Computed values

| compound | symmetry | method | cell volume per atom [Å^3/atom] | experimental value |
|---|---|---|---|---|
| CdPo | #216 | r²SCAN+rVV10 | 37.7 | volume 37.01 Å³/atom (diffraction) |